Relaxed structures from a DFT study of Ni on Ti's site in PbTiO3 (P4mm)

They can include metastable forms and reference structures, such as a clean host or a free molecule. Learned potentials proposed many of the starting structures, and made any amorphous part.

A periodic cell (1 Ni, 36 O, 12 Pb and 11 Ti atoms, net moment 4 μB), relaxed in DD-RSH-CAM with forces of up to 0.15 eV/Å left:
60
Lattice="7.6846 -3.8423 4.4826 3.8423 7.6846 -4.4826 -3.8423 7.6846 4.4826" pbc="T T T"
Pb 3.853 7.697 -4.324
O 3.843 5.754 -2.804
Ti 5.762 5.787 -2.354
O 1.935 1.925 -0.631
O 1.93 5.781 -0.65
O 5.786 5.781 -0.648
O 1.949 9.613 -0.646
Pb 0.018 3.835 0.139
Pb 0.004 7.673 0.149
Pb 0.008 11.529 0.146
Pb 3.833 3.831 0.162
Pb 7.668 3.848 0.155
Pb 3.827 7.658 0.168
Pb 7.681 7.678 0.209
Pb 3.845 11.526 0.205
O 1.931 -0.017 1.637
O -0.015 1.93 1.63
O 3.857 1.921 1.642
O 1.922 3.858 1.642
O 1.943 11.525 1.646
O 5.759 -0.007 1.686
O 7.672 1.913 1.683
O 9.597 3.844 1.681
O 5.768 3.855 1.701
O -0.005 5.763 1.676
O 3.851 5.77 1.691
O 7.682 5.787 1.664
O 1.923 7.678 1.671
O 5.763 7.691 1.713
O 0.005 9.605 1.679
O 3.852 9.598 1.7
Ni 1.921 1.92 2.004
Ti 9.599 1.921 2.128
Ti 1.917 5.735 2.145
Ti 9.632 5.76 2.13
Ti 1.925 9.599 2.135
Ti 5.741 1.922 2.153
Ti 5.761 5.764 2.163
Ti 5.762 9.606 2.196
O 5.728 -1.895 3.849
O 1.914 1.929 3.832
O -1.892 5.726 3.839
O 1.931 9.609 3.838
O 5.741 1.926 3.86
O 1.919 5.733 3.851
O 5.763 5.749 3.871
O 5.754 9.598 3.903
Pb -0.006 7.703 4.628
Pb 3.829 7.693 4.639
Pb 3.856 3.86 4.656
O 5.739 0.006 6.129
O 0.006 5.736 6.13
O 3.829 1.919 6.195
O 1.916 3.83 6.197
O 5.762 3.844 6.162
O 3.842 5.754 6.17
O 5.757 7.68 6.165
Ti 5.768 1.919 6.619
Ti 1.918 5.768 6.627
Ti 5.771 5.772 6.624

A periodic cell (1 Ni, 36 O, 12 Pb and 11 Ti atoms, charge -1, net moment 1 μB), relaxed in DD-RSH-CAM with forces of up to 0.10 eV/Å left:
60
Lattice="7.6846 -3.8423 4.4826 3.8423 7.6846 -4.4826 -3.8423 7.6846 4.4826" pbc="T T T"
Pb 3.855 7.703 -4.284
O 3.818 5.724 -2.79
Ti 5.747 5.76 -2.351
O 1.914 1.912 -0.612
O 1.89 5.775 -0.642
O 5.788 5.759 -0.639
O 1.901 9.607 -0.629
Pb 7.663 3.827 0.137
Pb 3.86 7.696 0.142
Pb 0.021 3.825 0.19
Pb 3.809 3.81 0.201
Pb -0.009 7.668 0.162
Pb 7.682 7.669 0.179
Pb -0.017 11.507 0.153
Pb 3.824 11.535 0.176
O 1.916 -0.109 1.64
O 3.936 1.915 1.646
O 7.663 5.785 1.633
O 1.908 7.691 1.65
O 1.931 11.497 1.625
O 5.766 -0.025 1.691
O -0.107 1.914 1.655
O 7.68 1.893 1.656
O 5.789 3.845 1.695
O 9.561 3.825 1.69
O 1.919 3.937 1.652
O -0.021 5.77 1.694
O 3.851 5.782 1.687
O 5.766 7.679 1.693
O -0.02 9.599 1.692
O 3.836 9.588 1.683
Ni 1.916 1.911 2.015
Ti 9.582 1.906 2.14
Ti 9.603 5.748 2.138
Ti 5.752 5.758 2.141
Ti 1.918 9.586 2.123
Ti 5.758 9.599 2.144
Ti 5.749 1.913 2.16
Ti 1.918 5.75 2.155
O 5.774 5.755 3.848
O 1.95 9.594 3.828
O 5.694 -1.9 3.853
O 5.751 1.923 3.874
O -1.901 5.692 3.857
O 1.929 5.743 3.869
O 5.74 9.579 3.854
O 1.929 1.918 4.028
Pb 3.81 3.808 4.637
Pb 3.825 7.677 4.634
Pb -0.023 7.707 4.668
O 5.71 0.007 6.141
O 0.005 5.705 6.126
O 3.836 1.927 6.195
O 1.919 3.833 6.188
O 5.75 3.838 6.191
O 3.834 5.74 6.19
O 5.738 7.659 6.17
Ti 5.754 1.915 6.634
Ti 1.917 5.758 6.631
Ti 5.75 5.75 6.638

A periodic cell (1 Ni, 36 O, 12 Pb and 11 Ti atoms, charge +1, net moment 3 μB), relaxed in DD-RSH-CAM:
60
Lattice="7.6846 -3.8423 4.4826 3.8423 7.6846 -4.4826 -3.8423 7.6846 4.4826" pbc="T T T"
Pb 3.845 7.693 -4.315
O 3.841 5.753 -2.81
Ti 5.758 5.777 -2.352
O 1.924 1.908 -0.642
O 1.945 5.777 -0.635
O 5.78 5.793 -0.642
O 1.942 9.599 -0.629
Pb -0.003 3.816 0.159
Pb 3.823 3.818 0.152
Pb 7.666 3.833 0.178
Pb -0.006 7.666 0.162
Pb 3.849 7.661 0.188
Pb 7.643 7.665 0.21
Pb 0 11.529 0.168
Pb 3.856 11.523 0.187
O 1.919 -0.005 1.631
O 3.825 1.912 1.642
O 1.919 3.825 1.63
O 5.744 -0.007 1.695
O 0 1.917 1.653
O 7.663 1.915 1.701
O 5.745 3.834 1.695
O 9.594 3.841 1.684
O -0.004 5.749 1.672
O 3.838 5.757 1.658
O 7.671 5.763 1.687
O 1.927 7.668 1.675
O 5.746 7.666 1.729
O -0.005 9.588 1.675
O 3.842 9.591 1.685
O 1.927 11.522 1.67
Ni 1.919 1.914 1.909
Ti 9.6 1.919 2.142
Ti 1.914 5.734 2.132
Ti 9.618 5.753 2.147
Ti 1.916 9.597 2.141
Ti 5.735 1.914 2.164
Ti 5.744 5.739 2.17
Ti 5.748 9.597 2.181
O -1.897 5.729 3.845
O 1.932 5.709 3.841
O 1.925 9.6 3.846
O 5.726 -1.904 3.869
O 1.934 1.913 3.919
O 5.721 1.92 3.869
O 5.725 5.721 3.878
O 5.738 9.59 3.889
Pb -0.017 7.693 4.635
Pb 3.804 3.836 4.693
Pb 3.823 7.69 4.657
O -0.006 5.744 6.134
O 5.74 -0.01 6.152
O 3.819 1.905 6.188
O 1.903 3.838 6.21
O 5.739 3.826 6.159
O 3.821 5.74 6.157
O 5.748 7.675 6.174
Ti 5.763 1.904 6.623
Ti 1.898 5.77 6.644
Ti 5.758 5.756 6.614

A periodic cell (36 O, 12 Pb and 12 Ti atoms), relaxed in DD-RSH-CAM with forces of up to 0.13 eV/Å left:
60
Lattice="7.6846 -3.8423 4.4826 3.8423 7.6846 -4.4826 -3.8423 7.6846 4.4826" pbc="T T T"
Pb 3.83 7.676 -4.344
O 3.828 5.745 -2.826
Ti 5.75 5.753 -2.352
O 1.93 5.757 -0.651
O 1.912 1.911 -0.647
O 5.735 5.749 -0.647
O 1.924 9.588 -0.647
Pb -0.014 3.829 0.143
Pb 3.831 3.84 0.14
Pb 7.672 3.832 0.146
Pb -0.014 7.673 0.146
Pb 3.825 7.668 0.142
Pb 7.668 7.683 0.147
Pb -0.002 11.521 0.136
Pb 3.841 11.507 0.143
O 1.9 -0.014 1.665
O 5.748 -0.011 1.672
O -0.016 1.911 1.66
O 3.826 1.905 1.673
O 7.67 1.908 1.674
O 1.909 3.83 1.674
O 5.746 3.831 1.669
O 9.589 3.833 1.67
O -0.012 5.749 1.678
O 3.829 5.745 1.671
O 7.668 5.752 1.676
O 1.908 7.671 1.677
O 5.742 7.671 1.685
O -0.013 9.588 1.668
O 3.828 9.59 1.68
O 1.904 11.513 1.664
Ti 1.911 1.911 2.13
Ti 5.748 1.91 2.133
Ti 9.597 1.912 2.126
Ti 1.909 5.748 2.139
Ti 5.751 5.752 2.144
Ti 9.595 5.75 2.131
Ti 1.911 9.595 2.134
Ti 5.747 9.589 2.148
O 5.751 -1.928 3.84
O 1.904 1.905 3.836
O 5.747 1.907 3.839
O -1.933 5.746 3.843
O 1.915 5.748 3.844
O 1.909 9.595 3.841
O 5.749 5.744 3.852
O 5.753 9.596 3.852
Pb 3.833 3.835 4.63
Pb -0.015 7.677 4.629
Pb 3.829 7.672 4.629
O 5.752 -0.009 6.148
O 3.824 1.905 6.164
O 1.907 3.826 6.163
O 5.746 3.826 6.155
O -0.012 5.75 6.156
O 3.828 5.748 6.153
O 5.749 7.672 6.152
Ti 5.751 1.908 6.619
Ti 1.905 5.752 6.617
Ti 5.753 5.757 6.609

A periodic cell (1 Ni, 36 O, 12 Pb and 11 Ti atoms, charge +4, net moment 4 μB), relaxed in HSE06 with forces of up to 0.14 eV/Å left:
60
Lattice="7.6846 -3.8423 4.4826 3.8423 7.6846 -4.4826 -3.8423 7.6846 4.4826" pbc="T T T"
Pb 3.856 7.693 -4.343
O 3.865 5.696 -2.992
Ti 2.102 9.685 -2.415
Ti 5.62 5.743 -2.268
O 2.257 2.195 -0.784
O 2.291 5.459 -0.723
O 2.457 10.047 -0.729
O 5.303 5.407 -0.555
Pb 0.154 3.794 -0.085
Pb 0.069 11.535 -0.068
Pb -0.062 7.645 0.072
Pb 7.704 3.867 0.233
Pb 7.691 7.664 0.197
Pb 3.769 7.631 0.27
Pb 3.875 3.853 0.397
Pb 3.757 11.581 0.411
O 0.084 1.95 1.465
O 1.985 3.859 1.483
O 0.051 5.714 1.487
O 0.053 9.612 1.457
O 3.795 1.982 1.649
O 1.896 11.526 1.562
O 5.688 3.84 1.733
O 3.781 9.713 1.7
O 1.892 -0.085 1.826
O 5.671 -0.019 1.753
O 7.664 1.911 1.771
O 9.698 3.858 1.776
O 3.781 5.696 1.773
O 7.688 5.784 1.807
O 5.663 7.686 1.776
O 1.915 7.672 1.896
Ti 9.69 1.875 2.066
Ni 1.897 1.959 2.101
Ti 5.759 1.89 2.218
Ti 1.793 5.706 2.198
Ti 5.767 5.767 2.245
Ti 1.791 9.635 2.186
Ti 5.737 9.589 2.236
O 1.791 2.172 3.847
O -1.569 5.429 3.755
O 5.746 -1.978 3.924
O 5.706 1.955 3.928
O 1.441 5.298 3.877
O 5.696 9.649 3.945
O 1.491 9.978 3.875
O 5.724 5.7 3.958
Pb 3.82 3.803 4.712
Pb -0.103 7.707 4.7
Pb 3.838 7.685 4.673
O 5.767 -0.006 5.971
O 5.736 7.679 5.979
O 1.825 3.82 6.147
O 5.824 3.811 6.159
O 3.809 5.732 6.187
O 3.825 1.898 6.255
O -0.078 5.646 6.262
Ti 5.847 1.842 6.533
Ti 5.843 5.804 6.493
Ti 1.896 5.763 6.696

A periodic cell (1 Ni, 36 O, 12 Pb and 11 Ti atoms, charge +3, net moment 3 μB), relaxed in HSE06 with forces of up to 0.19 eV/Å left:
60
Lattice="7.6846 -3.8423 4.4826 3.8423 7.6846 -4.4826 -3.8423 7.6846 4.4826" pbc="T T T"
Pb 3.868 7.677 -4.328
O 3.873 5.634 -3.01
Ti 5.629 5.693 -2.335
O 2.242 5.39 -0.76
O 2.263 2.285 -0.731
O 2.033 9.566 -0.694
O 5.298 5.289 -0.63
Pb 7.637 3.802 0.148
Pb -0.033 7.677 0.073
Pb 3.835 7.829 0.121
Pb 7.746 7.697 0.177
Pb 0.031 3.806 0.29
Pb 3.808 3.831 0.362
Pb 3.988 11.529 0.466
O 2.014 11.473 1.398
O -0.028 1.944 1.508
O 1.911 3.908 1.521
O 0.041 5.714 1.539
O 0.031 9.637 1.482
O 5.669 0.006 1.698
O 7.68 1.876 1.675
O 3.852 2.053 1.706
O 5.772 3.829 1.701
O 9.681 3.783 1.675
O 7.675 5.759 1.651
O 5.711 7.671 1.701
O 3.799 5.64 1.754
O 1.903 7.684 1.837
O 1.905 -0.154 1.909
O 3.795 9.64 1.877
Ti 9.674 1.803 2.025
Ti 9.615 5.7 2.075
Ti 1.822 9.625 2.146
Ti 5.783 1.899 2.196
Ni 1.843 2.022 2.2
Ti 1.876 5.791 2.216
Ti 5.742 5.754 2.164
Ti 5.761 9.572 2.226
O -1.706 5.634 3.806
O 1.521 9.983 3.829
O 5.812 -1.817 3.923
O 5.806 1.874 3.921
O 1.685 5.527 3.925
O 5.762 5.713 3.876
O 5.772 9.565 3.934
O 1.338 2.379 4.076
Pb 7.786 7.649 4.354
Pb 3.846 7.672 4.598
Pb 3.805 3.829 4.67
Pb -0.125 7.735 4.75
O 5.756 7.651 5.926
O 5.78 -0.002 6.066
O 3.849 1.893 6.21
O 5.827 3.86 6.196
O -0.012 5.608 6.203
O 3.853 5.792 6.197
O 1.95 3.852 6.32
Ti 5.851 5.835 6.534
Ti 5.804 1.933 6.592
Ti 1.984 5.816 6.691

A periodic cell (1 Ni, 36 O, 12 Pb and 11 Ti atoms, charge +2, net moment 4 μB), relaxed in HSE06:
60
Lattice="7.6846 -3.8423 4.4826 3.8423 7.6846 -4.4826 -3.8423 7.6846 4.4826" pbc="T T T"
Pb 3.846 7.709 -4.297
O 3.843 5.735 -2.788
Ti 5.764 5.776 -2.383
O 5.831 5.784 -0.671
O 1.926 1.925 -0.615
O 1.938 5.835 -0.618
O 1.946 9.578 -0.59
Pb 3.827 3.822 -0.032
Pb 7.67 3.859 0.119
Pb 3.801 7.637 0.095
Pb -0.007 3.785 0.164
Pb 0.03 7.64 0.178
Pb 7.62 7.658 0.215
Pb 3.919 11.453 0.182
Pb 0.056 11.556 0.165
O 3.859 1.925 1.506
O 1.928 3.85 1.487
O 3.865 5.745 1.527
O 1.962 -0.007 1.642
O 5.727 3.851 1.557
O 1.937 11.492 1.628
O -0.044 1.959 1.65
O 9.596 3.848 1.707
O 1.98 7.636 1.714
O -0.007 9.561 1.695
O 3.889 9.633 1.696
O 5.733 0.01 1.78
O 7.615 1.942 1.791
O 0.009 5.75 1.777
O 7.629 5.742 1.754
O 5.76 7.663 1.807
Ni 1.943 1.953 2.021
Ti 9.551 1.946 2.145
Ti 5.634 2.028 2.138
Ti 2.018 5.641 2.107
Ti 1.942 9.563 2.13
Ti -1.881 5.709 2.207
Ti 5.695 5.676 2.158
Ti 9.593 5.742 2.172
Ti 5.744 9.537 2.237
O 2.037 2.168 3.784
O 5.274 2.366 3.846
O 2.329 5.339 3.81
O 1.96 9.584 3.841
O 5.677 -1.917 3.895
O 5.41 5.401 3.873
O -1.93 5.682 3.919
O 5.718 9.597 3.952
Pb -0.03 7.713 4.618
Pb 3.798 7.73 4.675
Pb 3.896 3.882 4.903
O 2.02 3.82 6.11
O 0.044 5.666 6.085
O 5.682 0.017 6.16
O 3.818 1.977 6.153
O 5.701 3.822 6.195
O 3.831 5.712 6.179
O 5.728 7.673 6.196
Ti 5.795 5.802 6.642
Ti 1.882 5.822 6.665

A periodic cell (1 Ni, 36 O, 12 Pb and 11 Ti atoms, charge +1, net moment 1 μB), relaxed in HSE06 with forces of up to 0.12 eV/Å left:
60
Lattice="7.6846 -3.8423 4.4826 3.8423 7.6846 -4.4826 -3.8423 7.6846 4.4826" pbc="T T T"
Pb 3.903 7.757 -4.25
O 3.818 5.709 -2.884
Ti 5.723 5.731 -2.367
O 1.937 1.913 -0.722
O 2.029 5.76 -0.683
O 5.616 5.607 -0.631
O 1.914 9.566 -0.602
Pb 7.67 3.854 0.132
Pb -0.006 7.642 0.078
Pb 3.804 7.624 0.102
Pb 0.035 11.535 0.06
Pb 3.917 11.484 0.105
Pb 0.052 3.76 0.159
Pb 7.652 7.745 0.157
Pb 3.874 3.856 0.28
O 3.919 1.95 1.513
O 1.967 3.928 1.508
O 3.861 5.762 1.605
O -0.035 9.519 1.61
O 1.877 11.487 1.591
O 1.936 -0.074 1.735
O 5.749 -0.019 1.731
O 7.644 1.925 1.728
O -0.043 1.969 1.717
O 5.734 3.846 1.66
O 9.599 3.831 1.687
O 7.651 5.749 1.714
O -0.008 5.775 1.713
O 1.958 7.656 1.652
O 5.742 7.681 1.736
O 3.847 9.606 1.674
Ti 9.6 1.911 2.08
Ni 2.004 2.005 2.123
Ti 1.921 5.755 2.138
Ti 1.911 9.61 2.074
Ti 5.753 1.914 2.173
Ti 9.617 5.742 2.153
Ti 5.772 5.757 2.175
Ti 5.69 9.553 2.249
O 1.889 9.665 3.792
O 5.72 -1.872 3.917
O 5.592 1.985 3.892
O 2.013 5.609 3.855
O -1.883 5.724 3.891
O 5.665 5.66 3.889
O 2.418 2.42 4.005
O 5.648 9.541 3.964
Pb 3.771 7.666 4.596
Pb -0.082 7.728 4.655
Pb 3.716 3.733 4.962
O 5.635 3.791 6.019
O 3.786 5.638 6.036
O 5.685 7.641 6.119
O 5.697 0.011 6.182
O -0.011 5.679 6.21
O 3.814 1.915 6.306
O 1.919 3.825 6.31
Ti 5.793 5.792 6.525
Ti 5.791 1.846 6.658
Ti 1.825 5.782 6.686

A periodic cell (1 Ni, 36 O, 12 Pb and 11 Ti atoms, charge +3, net moment 3 μB), relaxed in DD-RSH-CAM with forces of up to 0.20 eV/Å left:
60
Lattice="7.6846 -3.8423 4.4826 3.8423 7.6846 -4.4826 -3.8423 7.6846 4.4826" pbc="T T T"
Pb 3.853 7.69 -4.314
O 3.894 5.665 -3.004
Ti 5.653 5.703 -2.301
O 2.318 2.291 -0.767
O 2.311 5.41 -0.759
O 2.239 9.847 -0.74
O 5.316 5.332 -0.62
Pb 0.115 11.502 -0.089
Pb 0.137 3.803 -0.028
Pb -0.046 7.667 0.116
Pb 7.676 3.83 0.205
Pb 3.793 7.713 0.221
Pb 7.705 7.679 0.229
Pb 3.818 3.827 0.391
Pb 3.876 11.515 0.359
O 0.04 1.948 1.484
O 1.956 3.886 1.525
O 0.049 5.726 1.507
O 0.049 9.642 1.473
O 1.985 11.49 1.482
O 3.747 2.01 1.726
O 5.668 3.826 1.686
O 9.704 3.807 1.711
O 3.796 5.685 1.73
O 7.665 5.751 1.719
O 5.694 7.68 1.744
O 5.65 -0.003 1.755
O 7.662 1.894 1.754
O 1.902 7.692 1.838
O 3.792 9.67 1.781
O 1.887 -0.09 1.909
Ti 9.705 1.837 2.043
Ti 9.72 5.792 2.052
Ti 5.744 1.902 2.215
Ni 1.813 1.992 2.232
Ti 1.834 5.742 2.194
Ti 5.745 5.765 2.197
Ti 1.822 9.635 2.173
Ti 5.748 9.597 2.23
O -1.514 5.384 3.745
O 5.732 -1.969 3.911
O 5.727 1.961 3.915
O 1.388 2.411 3.944
O 1.582 5.469 3.882
O 5.744 5.711 3.901
O 5.735 9.623 3.931
O 1.493 9.963 3.852
Pb 3.829 3.828 4.712
Pb 3.835 7.677 4.692
Pb -0.114 7.71 4.765
O 5.758 -0.012 5.997
O 5.753 7.67 5.956
O 3.849 1.892 6.247
O 1.877 3.834 6.218
O 5.855 3.84 6.212
O -0.047 5.616 6.199
O 3.837 5.781 6.233
Ti 5.866 5.822 6.522
Ti 5.871 1.843 6.551
Ti 1.914 5.758 6.694

A periodic cell (1 Ni, 36 O, 12 Pb and 11 Ti atoms, charge +2, net moment 2 μB), relaxed in DD-RSH-CAM with forces of up to 0.12 eV/Å left:
60
Lattice="7.6846 -3.8423 4.4826 3.8423 7.6846 -4.4826 -3.8423 7.6846 4.4826" pbc="T T T"
Pb 3.84 7.707 -4.298
O 3.838 5.745 -2.791
Ti 5.766 5.781 -2.363
O 5.801 5.779 -0.662
O 1.909 1.909 -0.611
O 1.93 5.825 -0.629
O 1.921 9.568 -0.587
Pb 3.842 3.836 -0.046
Pb 7.675 3.841 0.138
Pb 3.809 7.646 0.132
Pb -0.024 3.794 0.171
Pb 0.002 7.634 0.187
Pb 7.634 7.63 0.242
Pb 3.86 11.504 0.18
Pb 0.034 11.567 0.193
O 3.861 1.919 1.463
O 1.926 3.859 1.468
O 3.849 5.744 1.53
O 5.721 3.839 1.556
O 1.914 11.507 1.649
O 1.965 0.006 1.651
O 0.001 1.964 1.676
O 9.608 3.854 1.714
O 1.966 7.64 1.696
O -0.028 9.551 1.702
O 3.876 9.623 1.693
O 5.745 -0.001 1.757
O 7.628 1.949 1.76
O -0.012 5.748 1.765
O 7.634 5.733 1.77
O 5.748 7.654 1.808
Ni 1.971 1.968 1.852
Ti 9.557 1.94 2.15
Ti 5.661 2 2.135
Ti 1.997 5.667 2.11
Ti 1.938 9.567 2.123
Ti 5.668 5.661 2.153
Ti 9.578 5.738 2.192
Ti 5.737 9.55 2.231
O 5.374 2.273 3.825
O 5.354 5.349 3.844
O 2.259 5.42 3.798
O 1.953 9.58 3.823
O 5.701 -1.915 3.898
O 2.411 2.386 3.854
O -1.938 5.691 3.913
O 5.72 9.602 3.934
Pb -0.018 7.693 4.621
Pb 3.796 7.701 4.674
Pb 3.853 3.837 4.893
O 1.999 3.832 6.149
O 0.025 5.697 6.14
O 5.696 -0.004 6.193
O 3.825 1.956 6.187
O 5.672 3.814 6.167
O 3.825 5.692 6.151
O 5.717 7.663 6.204
Ti 5.78 1.867 6.69
Ti 1.88 5.795 6.674
Ti 5.776 5.783 6.65

A periodic cell (1 Ni, 36 O, 12 Pb and 11 Ti atoms, charge +2, net moment 4 μB), relaxed in DD-RSH-CAM with forces of up to 0.14 eV/Å left:
60
Lattice="7.6846 -3.8423 4.4826 3.8423 7.6846 -4.4826 -3.8423 7.6846 4.4826" pbc="T T T"
Pb 3.83 7.699 -4.289
O 3.832 5.739 -2.792
Ti 5.763 5.786 -2.372
O 5.803 5.774 -0.671
O 1.908 1.911 -0.566
O 1.933 5.842 -0.62
O 1.922 9.573 -0.593
Pb 3.847 3.843 -0.028
Pb 7.674 3.837 0.138
Pb 3.792 7.643 0.123
Pb -0.023 3.81 0.186
Pb 0.003 7.643 0.195
Pb 7.638 7.615 0.235
Pb 3.847 11.502 0.17
Pb 0.03 11.555 0.203
O 3.873 1.915 1.481
O 1.922 3.869 1.487
O 3.859 5.748 1.525
O 5.723 3.846 1.553
O 1.913 11.499 1.642
O 1.967 -0.002 1.659
O -0.012 1.965 1.681
O 9.604 3.852 1.708
O 1.968 7.642 1.698
O -0.031 9.552 1.732
O 3.885 9.63 1.689
O 5.746 -0.002 1.757
O 7.626 1.942 1.771
O 7.631 5.738 1.758
O -0.012 5.753 1.77
O 5.757 7.657 1.803
Ni 1.954 1.954 1.881
Ti 5.651 2.008 2.139
Ti 2.001 5.658 2.112
Ti 5.675 5.664 2.149
Ti 1.946 9.568 2.128
Ti 9.555 1.947 2.16
Ti 9.589 5.739 2.184
Ti 5.739 9.544 2.229
O 2.329 2.318 3.711
O 5.351 2.31 3.832
O 5.357 5.35 3.843
O 2.287 5.409 3.803
O 1.972 9.582 3.825
O 5.693 -1.926 3.881
O -1.953 5.681 3.908
O 5.728 9.602 3.931
Pb -0.001 7.698 4.634
Pb 3.802 7.702 4.686
Pb 3.88 3.862 4.887
O 3.817 1.97 6.147
O 2.019 3.819 6.105
O 0.031 5.684 6.126
O 5.691 0.005 6.18
O 5.678 3.824 6.19
O 3.835 5.698 6.171
O 5.719 7.659 6.235
Ti 5.777 1.868 6.686
Ti 1.883 5.795 6.66
Ti 5.78 5.789 6.685

A periodic cell (1 Ni, 36 O, 12 Pb and 11 Ti atoms, charge +1, net moment 3 μB), relaxed in DD-RSH-CAM with forces of up to 0.11 eV/Å left:
60
Lattice="7.6846 -3.8423 4.4826 3.8423 7.6846 -4.4826 -3.8423 7.6846 4.4826" pbc="T T T"
Pb 3.899 7.749 -4.233
O 3.818 5.709 -2.885
Ti 5.725 5.719 -2.365
O 1.95 1.93 -0.735
O 2.034 5.757 -0.701
O 5.612 5.602 -0.641
O 1.906 9.556 -0.609
Pb 7.658 3.852 0.135
Pb -0.021 7.643 0.088
Pb 3.799 7.617 0.12
Pb 0.041 11.544 0.071
Pb 3.921 11.49 0.13
Pb 0.052 3.759 0.173
Pb 7.662 7.745 0.191
Pb 3.878 3.857 0.301
O 3.941 1.958 1.497
O 1.978 3.948 1.492
O 5.726 3.848 1.641
O 3.861 5.756 1.59
O 1.958 7.655 1.642
O -0.038 9.52 1.599
O 1.874 11.482 1.581
O 1.941 -0.098 1.727
O 5.747 -0.019 1.738
O 7.644 1.93 1.724
O -0.065 1.968 1.707
O 9.599 3.83 1.69
O 7.641 5.744 1.724
O -0.009 5.77 1.722
O 3.849 9.608 1.675
O 5.741 7.678 1.751
Ti 9.599 1.908 2.076
Ni 2.011 2.006 2.139
Ti 1.917 5.765 2.132
Ti 1.911 9.611 2.071
Ti 5.759 1.911 2.167
Ti 9.602 5.739 2.159
Ti 5.766 5.754 2.17
Ti 5.694 9.558 2.246
O 2.028 5.613 3.837
O 1.887 9.665 3.772
O 5.715 -1.876 3.907
O 5.585 2.006 3.872
O 5.626 5.616 3.873
O -1.89 5.717 3.879
O 5.654 9.553 3.949
O 2.45 2.455 4.029
Pb 3.775 7.661 4.608
Pb -0.079 7.732 4.665
Pb 3.733 3.74 4.984
O 5.631 3.791 6.034
O 3.788 5.635 6.045
O 5.69 7.64 6.107
O 5.694 0.01 6.184
O -0.007 5.674 6.211
O 3.816 1.916 6.303
O 1.925 3.829 6.305
Ti 5.795 5.795 6.526
Ti 5.785 1.847 6.659
Ti 1.828 5.78 6.69

A periodic cell (1 Ni, 36 O, 12 Pb and 11 Ti atoms, net moment 4 μB), relaxed in DD-RSH-CAM:
60
Lattice="7.6846 -3.8423 4.4826 3.8423 7.6846 -4.4826 -3.8423 7.6846 4.4826" pbc="T T T"
O 3.825 5.732 -2.832
Ti 5.768 5.765 -2.338
O 1.903 5.785 -0.657
O 1.906 1.911 -0.634
O 5.776 5.776 -0.625
O 1.831 9.603 -0.601
Pb 7.669 3.829 0.113
Pb 0.044 3.94 0.098
Pb -0.01 7.701 0.142
Pb 7.65 7.7 0.104
Pb 3.86 11.529 0.145
Pb 0.066 15.255 0.09
Pb 3.822 3.798 0.185
Pb 3.826 7.67 0.181
Pb -0.009 11.51 0.153
O 1.902 -0.097 1.633
O 3.96 1.909 1.649
O 7.71 1.946 1.645
O 1.901 3.934 1.633
O 1.937 7.697 1.637
O 5.816 -0.012 1.688
O 5.781 3.858 1.686
O 9.648 3.88 1.696
O -0.013 5.798 1.665
O 3.843 5.799 1.656
O 7.654 5.776 1.681
O 5.758 7.68 1.689
O -0.019 9.593 1.696
O 3.845 9.612 1.674
O 1.914 11.517 1.654
O -0.051 1.924 1.78
Ni 1.971 1.919 2.04
Ti 5.778 1.923 2.147
Ti 9.61 1.934 2.117
Ti 1.911 5.753 2.14
Ti 5.733 5.757 2.14
Ti 1.924 9.614 2.118
Ti 5.771 9.602 2.117
Ti 9.481 5.763 2.171
O 5.762 -1.921 3.845
O -1.96 5.77 3.825
O 1.961 9.615 3.824
O 5.797 9.633 3.834
O 5.808 1.893 3.868
O 1.94 5.748 3.853
O 5.718 5.737 3.852
O 1.964 1.907 4.013
Pb 3.847 3.868 4.649
Pb 3.826 7.68 4.615
Pb -0.011 7.707 4.679
O 5.727 3.838 6.14
O 3.845 5.729 6.128
O 5.821 -0.035 6.182
O 3.859 1.886 6.158
O 1.937 3.833 6.16
O 0.014 5.733 6.176
O 5.735 7.679 6.171
Ti 5.764 1.908 6.599
Ti 1.923 5.762 6.629
Ti 5.757 5.768 6.622
